First-principles data

Sr3Cu2Mo4O16 (P1) by r²SCAN+U -> bulk modulus 58 GPa
Sc7As3Se (P4/nmm) by r2SCAN meta-GGA -> bulk modulus 87 GPa
Hf6N2Po (C2221) by DFT (PBEsol) -> bulk modulus 143 GPa
monoclinic Rb$_{4}$Fe$_{16}$GeTe$_{19}$ (C2) by r2SCAN meta-GGA -> bulk modulus 17 GPa
hexagonal LaCuZn$_{4}$ (P$\bar{6}$m2) by r2SCAN meta-GGA -> bulk modulus 87 GPa
orthorhombic La$_{2}$GaAl$_{3}$ (Fmmm) by r2SCAN meta-GGA -> bulk modulus 66 GPa
RaPb2TeSe2 (P-3m1) by r²SCAN+rVV10 -> bulk modulus 45 GPa
scheelite LiYF$_{4}$ by r²SCAN+rVV10 -> bulk modulus 91 GPa; vs experiment: bulk modulus = 81 GPa (Voigt average of ultrasonic elastic constants)